First-principles data

[DFT-PBE] In3P2As (No. 156): bulk modulus = 53 GPa
[MS2] TiO2 (I41/amd), on the lattice of HfO2: calculated smallest direct gap = 2.325 eV; vs measured: unstrained TiO2 (anatase, I41/amd): smallest direct gap 3.5 eV
[PET-OMAD-S (machine-learned potential)] ThCr2Si2-type Ba122: volume = 18.9 Å³/atom; vs measured: volume 20.43 Å³/atom (293 K, diffraction)
[DFT (r2SCAN)] C15 ZrV2 (No. 227): energy of formation = 0.08 eV/atom
[WC] Zr2TiVSi4 (Pmmm), at 2.5 GPa: density of states within about 0.2 eV of the Fermi level = 0.536 states/eV per atom
[PET-OMAD-S (machine-learned potential)] SiGe5N8 (No. 6), +3% (001) biaxial strain: energy relative to the unstrained cell = 22.76 meV/atom, mean in-plane stress, positive in tension = 9.758 GPa
[DFT (LDA)] NbTiSi4 (Amm2): density of states within about 0.2 eV of the Fermi level = 0.419 states/eV per atom
[PBE+D3(BJ)] Re2SeTe3 (P3m1): calculated band gap = 0.00 eV
[DFT-PBEsol] Sr2HfZrO6 (No. 87): volume = 13.6 Å³/atom
[DFT (r2SCAN)] Hf2Pd (No. 139): calculated band gap = 0.00 eV
[DFT-PBE] InGa2Al3P6 (No. 157): static permittivity = 11.7
[PBE+D3(BJ)] ScGaS3 (No. 156), at 0.5 GPa: static permittivity = 12.2